Simulation summary

SrCuSb<sub>2</sub>O<sub>5</sub> (P-3)
functional: r²SCAN
heat of formation: -1.75 eV atom⁻¹

Mg<sub>15</sub>Ni<sub>7</sub>Al<sub>8</sub>O<sub>15</sub> (P4/mmm)
functional: PBEsol
modulus of elasticity in shear: 108 GPa
E: 264 GPa

La2MgPtSe5 (P21/c)
functional: r2SCAN+rVV10
heat of formation: -1.59 eV atom⁻¹

BaCaGeTe<sub>4</sub> (I-4)
functional: DD-r2SCANH with spin-orbit coupling
calculated E<sub>gap</sub>: 1.22 eV

Gd2SnO4 (C2/c)
functional: r2SCAN+rVV10
remark: the magnetic order is undecided
maximum atomic magnetic moment μ<sub>max</sub>: 6.84 μ_B
net magnetization: 0.00 T
energy gain of the FM state over the most stable alternative spin configuration: -4 meV per magnetic atom

Fe5Al8 (P4/mmm)
functional: r²SCAN
atomic volume: 14.6 Å^3/atom

CaYMgNbO<sub>6</sub> (P2<sub>1</sub>)
functional: r²SCAN
calculated E<sub>gap</sub>: 4.35 eV

TiVO<sub>4</sub> (P2<sub>1</sub>)
functional: r2SCAN+U
heat of formation: -2.86 eV atom⁻¹

Sc3ZrN (Pm-3m)
functional: r²SCAN
crystallographic density D<sub>x</sub>: 4.17 g cm⁻³
E<sub>compound</sub> − E<sub>competing</sub> phases: 202 meV per atom
crystal binding energy relative to isolated atoms: 5.20 eV atom⁻¹
DOS at E<sub>F</sub>: 0.42 per eV per atom

CrTiO<sub>4</sub> (Pna2<sub>1</sub>)
functional: r2SCAN+U
crystallographic density D<sub>x</sub>: 4.60 g cm⁻³
E<sub>compound</sub> − E<sub>competing</sub> phases: 58 meV per atom

RhVO<sub>4</sub> (P-1)
functional: r²SCAN
bulk modulus B: 205 GPa

Si3PCl (P21/m)
functional: r2SCAN+rVV10
atomic volume: 23.0 Å^3/atom

Ti<sub>3</sub>VCrMnC (F-43m)
functional: r²SCAN
atomic volume: 13.7 Å^3/atom

(116)-oriented Ta<sub>2</sub>WNi<sub>9</sub> surface (I4/mmm), spin-paired calculation
functional: r²SCAN
surface energy per unit area: 2.58 J/m^2

BeAlBO4 (Cmcm, no. 63)
functional: r²SCAN
heat of formation: -2.87 eV atom⁻¹

CoFeVO<sub>5</sub> (Pnma)
functional: r2SCAN+U
energy gain of the FM state over the most stable alternative spin configuration: -55.8 meV per magnetic atom

Bi<sub>3</sub>GaTe<sub>6</sub> (P2<sub>1</sub>/m)
functional: r2SCAN+rVV10
heat of formation: -0.28 eV atom⁻¹

SiI<sub>4</sub> (I-42m)
functional: r²SCAN
atomic volume: 48.3 Å^3/atom
expt.: SiI4 (Pa-3): volume 42.98 Å³/atom (diffraction)

Cu<sub>3</sub>VO<sub>3</sub> (P2<sub>1</sub>)
functional: r2SCAN+U
calculated E<sub>gap</sub>: 0.00 eV

BeAl2As2Te (P3m1)
functional: r2SCAN+rVV10
bulk modulus B: 71 GPa

SrCrSnAs<sub>2</sub> (C2/m)
functional: r²SCAN
net magnetization: 0.00 μB/atom

VBSeS<sub>3</sub> (C2/m)
functional: r2SCAN+rVV10
remark: the magnetic order is undecided
maximum atomic magnetic moment μ<sub>max</sub>: 1.69 μ_B
net magnetization: 0.00 T
magnitude of the spin polarisation P at the Fermi energy: 0.00 %
energy gain of the FM state over the most stable alternative spin configuration: -3 meV per magnetic atom

α-quartz SiO<sub>2</sub>
functional: r²SCAN
atomic volume: 12.7 Å^3/atom
expt.: volume 12.56 Å³/atom (diffraction)

V<sub>3</sub>Sn (Pm-3n)
functional: r²SCAN
crystallographic density D<sub>x</sub>: 7.10 g cm⁻³
E<sub>compound</sub> − E<sub>competing</sub> phases: -17 meV per atom
crystal binding energy relative to isolated atoms: 4.47 eV atom⁻¹
DOS at E<sub>F</sub>: 0.18 per eV per atom

CaY2Po4 (P2/m)
functional: HSE06
calculated E<sub>gap</sub>: 0.95 eV

Nd2PdPb (Pnma)
functional: r²SCAN
remark: 4f moments left out; the magnetic order is undecided
net magnetization: 0.10 μB/atom

ScGe3N5 (P21)
functional: r²SCAN
calculated minimum vertical gap between the valence and conduction bands: 3.47 eV

NdTi<sub>5</sub>Sb (I4/mmm)
functional: r²SCAN
atomic volume: 20.9 Å^3/atom

AgInS<sub>2</sub> (I4<sub>1</sub>/amd)
functional: r²SCAN
bulk modulus B: 67 GPa
expt.: AgInS2 (chalcopyrite, I-42d): bulk modulus 54.1 GPa

ScInN (P4<sub>2</sub>/m)
functional: r²SCAN
heat of formation: -0.95 eV atom⁻¹

Au2Se3 (P21/m), no spin
functional: r2SCAN+rVV10
heat of formation: -0.05 eV atom⁻¹

InTi<sub>4</sub>N<sub>5</sub> (P-31m)
functional: r²SCAN
net magnetization: 0.00 μB/atom